DFT results

Q: What does EAM (force field) give for Fe2PtPd (P4/mmm) (+1.6% biaxial strain in the (001) plane) (remark: without LO-TO splitting)?
A: The highest zone-center phonon is 250 cm⁻¹.

Q: What does HSE06 give for La2PtPdP2 (P-6m2) (-2% biaxial strain in the (0001) plane) (remark: without LO-TO splitting)?
A: The highest zone-center phonon is 310 cm⁻¹.

Q: What does GGA-PBEsol give for TiNb2Mo3 (Cmmm) (remark: without LO-TO splitting)?
A: The highest zone-center phonon is 249 cm⁻¹.

Task: estimate the r²SCAN result for GeSiO4 (Cc) (remark: without LO-TO splitting).
Answer: highest zone-center phonon 1162 cm⁻¹

Q: What does HSE06 give for Zr4CN (Cmmm) (-1% biaxial strain in the (010) plane) (remark: without LO-TO splitting)?
A: The highest zone-center phonon is 621 cm⁻¹.

Q: What does GGA-PBEsol give for Heusler MnCo2Sb (Fm-3m) (remark: without LO-TO splitting)?
A: The highest zone-center phonon is 240 cm⁻¹.

Task: estimate the GGA-PBEsol result for KNa2P (Pmmn) (+1.5% biaxial strain in the (001) plane) (remark: without LO-TO splitting).
Answer: highest zone-center phonon 226 cm⁻¹

Q: What does PET-OMAD-S+D3(BJ) (machine-learned potential) give for AgCuSc2Se4 (I-4) (at 4 GPa) (remark: without LO-TO splitting)?
A: The highest zone-center phonon is 326 cm⁻¹.

Task: estimate the r²SCAN result for AlB3N4 (P-4m2) (+1.5% uniaxial strain along [110]) (remark: without LO-TO splitting).
Answer: highest zone-center phonon 1174 cm⁻¹

Q: What does GGA-PBEsol give for ZrIrP (F-43m) (remark: without LO-TO splitting)?
A: The highest zone-center phonon is 254 cm⁻¹.

When InAs (P63mc) is measured, the highest zone-centre phonon is 217.2 cm⁻¹ (nanostructure, 78 K, Raman scattering).
Task: estimate the r²SCAN result for wurtzite InAs (P63mc) (remark: without LO-TO splitting).
Answer: highest zone-center phonon 212 cm⁻¹

Task: estimate the MACE-MPA-0 (machine-learned potential) result for LuHOSe (P21/m) (remark: without LO-TO splitting).
Answer: highest zone-center phonon 3237 cm⁻¹